Calculated properties

Q: What does PBEsol give for Cr2AlB in P63/mmc (-0.8% uniaxial strain along [11-20])?
A: The density of states within about 0.2 eV of the Fermi level is 0.884 states/eV per atom, the energy relative to the unstrained cell is 0.580 meV/atom and the uniaxial stress, positive in tension is -2.068 GPa.

Q: What does HSE06 give for monoclinic MoNb$_{3}$ in C2/m?
A: The volume is 17.1 Å³ per atom.

Task: estimate the PET-OMAD-S (machine-learned potential) result for Bi2Ga2AlSb5 in R3m.
Answer: energy of formation 0.06 eV per atom

Q: What does PBEsol give for LaAu3B in Pm-3m?
A: The Poisson's ratio (Hill average) is 0.425, the longitudinal speed of sound in a polycrystal is 3.413 km/s, the transverse speed of sound in a polycrystal is 1.231 km/s and the elastic Debye temperature is 157.2 K.

Task: estimate the r2SCAN result for hexagonal SrHOI in P6$_{3}$mc (P = 6 GPa).
Answer: computed band gap 4.61 eV

Task: estimate the PBEsol result for hexagonal dilithium peroxide in P6$_{3}$/mmc ((0001) in-plane biaxial strain of +1.6%).
Answer: lowest optical phonon at the zone centre (negative if imaginary) 132.4 cm⁻¹, mean lattice thermal conductivity at 300 K 4.493 W/(m K), lattice thermal conductivity across the c axis at 300 K 4.824 W/(m K) and mean lattice thermal conductivity at 300 K with a single isotope of each element 4.525 W/(m K)

Task: estimate the Stillinger-Weber (force field) result for trigonal ordered Hg$_{0.5}$Cd$_{0.5}$S in P3m1.
Answer: volume 25.0 Å³ per atom

Q: What does r2SCAN+SOC give for tetragonal CoCu$_{2}$Ba$_{2}$O$_{2}$Se$_{2}$ in I4/mmm?
A: The density of states within about 0.2 eV of the Fermi level is 0.382 states/eV per atom, the largest spin moment on one atom is 2.024 μB and the largest orbital moment on one atom, in size is 0.106 μB.

Q: What does PBEsol give for orthorhombic Sr$_{5}$BaSi$_{2}$O$_{10}$ in Fmm2 ((001) plane strained biaxially by -3.6%, remaining dimensions unchanged)?
A: The lowest optical phonon at the zone centre (negative if imaginary) is 57.83 cm⁻¹, the mean electronic relative permittivity is 3.684 and the long-wavelength refractive index (mean over directions) is 1.919.

Q: What does LDA give for HgZn2CdSSe3 in Cm (remark: doubtful: it includes the strain energy of another functional's geometry)?
A: The energy of mixing from HgZn3SSe3 and HgCd3SSe3 in the Cm structure is 6.523 meV/atom.

Q: What does r2SCAN give for trigonal silver selenogallate in P3m1?
A: The volume is 21.9 Å³ per atom.
When AgGaSe2 (I-42d) is measured, the volume is 24.42 Å³/atom (diffraction).

Q: What does LDA give for rhombohedral ordered InP$_{0.2}$Sb$_{0.8}$ in R3m?
A: The computed band gap is 0.00 eV.

Task: estimate the r2SCAN result for NiCu3Mg2 in P-3m1 (on the lattice of NiCu3Al2) (remark: without LO-TO splitting).
Answer: top optical phonon 343 cm⁻¹

Task: estimate the MACE-MPA-0 (machine-learned potential) result for rhombohedral ZnSn$_{5}$S$_{3}$Se$_{3}$ in R3 (remark: without LO-TO splitting).
Answer: top optical phonon 205 cm⁻¹

Task: estimate the PET-MAD-S 1.6 (machine-learned potential) result for MoPt in Pmma (-1% uniaxial strain along [001]).
Answer: volume 15.0 Å³ per atom

Q: What does HSE06 give for orthorhombic Sn$_{3}$TiO$_{8}$ in Immm?
A: The energy of mixing from TiO2 and SnO2 in the P42/mnm structure is 24.56 meV/atom.